trigonal GeFe4O7 in P3 / PBE+U / net magnetization: 0.08 μB per atom
Hf3V2Te10 in P-3m1 / LDA / net magnetization: 0.15 μB per atom
rhombohedral Fe2O3 (iron(III) oxide) in R-3c, (0001) biaxial strain, ε = +1.6% / GGA-PBEsol (remark: doubtful: the run may have ended in a false, metastable or unconverged electronic or spin state) / net magnetization: 0.40 μB per atom [lab value: unstrained Fe2O3 (α (hematite), R-3c): saturation moment per atom 0.002 μB (in a saturating field, along perpendicular to [111], weak ferromagnetic moment of canted antiferromagnet)]
hexagonal CrN (chromium mononitride) in P63/mmc, in the unit cell of WN / AM05 / net magnetization: 0.19 μB per atom
tetragonal Sr2FeO3Cl in P4/nmm, +1.5% strain applied along the [110] axis / GGA-PBEsol / net magnetization: 0.62 μB per atom
rhombohedral CrMoN2 in R-3m / GGA-PBE (remark: not the ground state) / net magnetization: 0.68 μB per atom
orthorhombic Fe5Ni in Cmmm, +4.5% [100]/[010] shear strain / GGA-PBE / net magnetization: 2.25 μB per atom
rhombohedral RhCo4 in R-3m / GGA-PBE / net magnetization: 1.44 μB per atom
orthorhombic Cu2MnSn in Cmcm, (100) biaxial strain, ε = -0.75% / r²SCAN / net magnetization: 0.99 μB per atom [lab value: unstrained Cu2MnSn (Fm-3m): saturation moment per atom 1.028 μB (saturation magnetisation)]
perovskite TiFeO3 in Pnma, (100) biaxial strain, ε = +2% / revPBE (remark: not the ground state) / net magnetization: 0.80 μB per atom
trigonal WVS2Se2 in P3m1, (0001) biaxial strain, ε = +3% / PBE+D3(BJ) / net magnetization: 0.13 μB per atom
tetragonal La2RuAlO6 in P4/mmm, pressure: 4 GPa / r²SCAN (remark: doubtful) / net magnetization: 0.08 μB per atom
monoclinic FeCoB2 in P21/m / GGA-PBEsol / net magnetization: 0.00 μB per atom
cubic SrCaFeBiO6 in F-43m / GGA-PBEsol / net magnetization: 0.29 μB per atom
rhombohedral YTiO3 in R3c / HSE06 / net magnetization: 0.20 μB per atom [lab value: YTiO3 (orthorhombic GdFeO3-type perovskite, Pnma): saturation moment per atom 0.168 μB (single crystal, 5 K, SQUID magnetometry)]
CsCl-type MnPd / r²SCAN (remark: not the ground state) / net magnetization: 2.28 μB per atom
monoclinic Ba4VMo2O12 in C2/m / r²SCAN / net magnetization: 0.05 μB per atom
CsCl-type DyAl / r²SCAN / net magnetization: 2.42 μB per atom
MoO2 in I41/amd / SCAN / net magnetization: 0.67 μB per atom
rhombohedral LiMnOS in R3m, pressure: 8 GPa / GGA-PBEsol / net magnetization: 0.52 μB per atom
tetragonal HfTi3S8 in P4/mmm, pressure: 5 GPa / GGA-PBEsol / net magnetization: 0.06 μB per atom
Sc2MnSiN4 in P-6m2 / LDA / net magnetization: 0.55 μB per atom
Li2MnN2 in P-3m1, +1.5% uniaxial strain along [1-100], other dimensions held / LAK / net magnetization: 0.60 μB per atom
Cr2I2ClBr3, sheet, +0.5% biaxial strain in its plane / r²SCAN / net magnetization: 0.75 μB per atom
Mn2Fe2N in Cmmm / r²SCAN / net magnetization: 2.06 μB per atom
monoclinic V2NbMoO8 in Pm / GGA-PBEsol / net magnetization: 0.29 μB per atom
CoNiBr4, sheet / r²SCAN / net magnetization: 0.83 μB per atom
ErMg2 in P63/mmc / GGA-PBEsol / net magnetization: 0.81 μB per atom
rhombohedral TiCr3S6 in R3 / r²SCAN / net magnetization: 0.40 μB per atom
B2 CoFe in Pm-3m / GGA-PBEsol / net magnetization: 2.26 μB per atom [lab value: saturation moment per atom 2.5 μB (ordered CsCl type, 298 K, atomically ordered, approximate value)]
orthorhombic FeCoNi2 in Pmm2, -0.5% strain applied along the [001] axis / LDA / net magnetization: 1.35 μB per atom
tetragonal Zr4CoSb in P4/mcc / GGA-PBE / net magnetization: 0.00 μB per atom